Computed values

trigonal ordered In0.75Ga0.25Se [No. 156], -1% equibiaxial strain in (0001); DFT (LDA); theoretical band gap: 0.31 eV
Nb4CO3 [Pmmm]; DFT (PBEsol); theoretical band gap: 0.00 eV
BiAsSTe2 [R3m]; PW91 (remark: doubtful: the gap is so narrow that the bands may be crossed or inverted); theoretical band gap: 0.09 eV
rhombohedral ordered Sc0.5Al0.5N [No. 166]; optB88-vdW; theoretical band gap: 0.86 eV
hcp copper, +1% equibiaxial strain in (0001); DFT (LDA); theoretical band gap: 0.00 eV; vs observed: unstrained Cu (Fm-3m): band gap = 0 eV (a metal, no gap)
monoclinic Co2TiAl4 [No. 8], uniaxial strain ε = -1.5% along [001]; DFT (LDA); theoretical band gap: 0.00 eV
HfZr6TiN8 [P2/m], +3% uniaxial strain along [010]; DFT (LDA); theoretical band gap: 0.00 eV
tetragonal Sr2ZrRuO6 [No. 87], 1.5 GPa; DFT (r2SCAN); theoretical band gap: 0.00 eV
hexagonal Zn2InGaO5 [No. 194], +3% equibiaxial strain in (0001); GLLB-SC; theoretical band gap: 2.97 eV; vs observed: unstrained Zn2InGaO5 (P63/mmc): band gap = 3.23 eV (powder, optical gap)
Cu2InAlS4 [I-4]; PBE+D3; theoretical band gap: 0.68 eV
Sn5MgO6 [P4mm], +1.5% biaxial strain in the (001) plane; DFT (LDA); theoretical band gap: 0.71 eV
Pd2GeSi [Pmn21], +1.5% biaxial strain in the (001) plane, other dimensions held; rSCAN; theoretical band gap: 0.00 eV
rhombohedral AlBN2 [No. 160]; hybrid DFT (HSE06); theoretical band gap: 4.49 eV
gahnite (zinc aluminate); DFT (LDA); theoretical band gap: 3.72 eV
SrPbO3 [Cmcm]; vdW-DF-cx; theoretical band gap: 0.62 eV; vs observed: SrPbO3 (Pnma): band gap = 1.76 eV (optical)
cubic LiCl (lithium chloride) [No. 216]; GW (G0W0@PBE); theoretical band gap: 8.93 eV; vs observed: LiCl (NaCl structure, Fm-3m): band gap = 9.4 eV
TaNbMo2S8 [Imm2], +2% biaxial strain in the (010) plane, other dimensions held; PBE+D3(BJ); theoretical band gap: 0.00 eV
rhombohedral ordered Ta0.5Nb0.5C [No. 166], +2.25% (0001) biaxial strain, out-of-plane dimension fixed; DFT (LDA); theoretical band gap: 0.00 eV
Cd3STe2 [Cm], at 2 GPa; HSE06@PBE; theoretical band gap: 1.03 eV
SrAl4 [I4/mmm], +0.8% biaxial strain in the (100) plane; DFT (PBEsol); theoretical band gap: 0.00 eV
tetragonal PbSiS4 [No. 82], 6 GPa; B3PW91 (remark: doubtful: the step to a band edge, which was taken from another method's bands, may not hold here); theoretical band gap: 1.31 eV
Cd2ZnSeTe2 [P3m1]; PBE0@PBE; theoretical band gap: 1.54 eV
SbB2P3 [Cmcm]; DFT (PBEsol); theoretical band gap: 0.00 eV
Sr3Zr2SnO9 [P4/mmm], at 4 GPa; DFT (PBE); theoretical band gap: 2.98 eV
hexagonal Sc2H3P3O9 [No. 176], +1.5% (0001) biaxial strain, out-of-plane dimension fixed; hybrid DFT (HSE06); theoretical band gap: 6.61 eV
HfSnO4 [P-4m2]; r2SCANh; theoretical band gap: 3.29 eV
wurtzite GaP [P63mc]; GW (G0W0@PBE); theoretical band gap: 2.02 eV; vs observed: GaP (P63mc): band gap = 2.19 eV (nanostructure, film, 10 K, photoluminescence excitation)
tetragonal Pb3ZrHf2O9 [No. 99]; DFT (LDA); theoretical band gap: 2.14 eV
PbTiO2S [P4/mmm], on the lattice of CaTiO2S; AM05; theoretical band gap: 0.00 eV
In3BP4 [P-43m]; GLLB-SC; theoretical band gap: 1.02 eV
hexagonal ordered GaSe0.5S0.5 [No. 186], uniaxial strain ε = +2% along [1-100]; GW (G0W0@PBEsol); theoretical band gap: 1.90 eV
SrCaS2 [R-3m]; DFT (PBE); theoretical band gap: 2.46 eV